GGA-PBEsol run on Ba1 Pd1 (Pnma), in the BaAu lattice finished: calculated band gap = 0.00 eV
DFT-LDA run on ordered Mg0.25Cd0.75Te (Pm-3m) finished: calculated band gap = 0.00 eV
rSCAN run on Mg2 Sn1 Y3 (P-3m1) finished: calculated band gap = 0.00 eV
HSE03 run on B1 Mg2 Pt4 (Cmmm), biaxial ε∥ = -3%, (001) plane finished: calculated band gap = 0.00 eV
r²SCAN run on C8H9NSe (P-1), at 1.5 GPa finished: calculated band gap = 2.06 eV
rev-vdW-DF2 run on Nb1 S1 Se1 (P3m1), in the MoSSe lattice finished: calculated band gap = 0.00 eV
r²SCAN+D3(BJ) run on dichlorodifluoromethane (Fdd2), at 4 GPa finished: calculated band gap = 6.05 eV
HSE run on V2Ru3Ir3 (R-3m) finished: calculated band gap = 0.00 eV
DD-r²SCANH run on barium zirconate (I4/mcm), strained +6.75% in shear between [100] and [001] finished: calculated band gap = 5.28 eV; vs experiment: unstrained BaZrO3 (Pm-3m): band gap = 5.1 eV (powder, UV-vis diffuse reflectance)
HISS+SOC run on Mg3Be2Se4Te (Imm2) finished: calculated band gap = 2.64 eV
r²SCAN run on Mo3 Ta4 (I4/mmm), uniaxially strained by +1% along [100] finished: calculated band gap = 0.00 eV
r²SCAN+rVV10 run on Sc4RuCu2Zn (R-3m), on the lattice of Sc4RuPd2Zn finished: calculated band gap = 0.00 eV
HSE run on Dy1 Hg1 Pb1 (F-43m) finished: calculated band gap = 0.00 eV
HSE run on C2 Si1 Sn1 Ti4 (P-6m2), uniaxially strained by -1% along [11-20] finished: calculated band gap = 0.00 eV
HSE run on Al1 Cd1 Pt6 (P4/mmm) finished: calculated band gap = 0.00 eV
SCAN run on Al2 C2 Ta1 (C2/c) finished: calculated band gap = 0.00 eV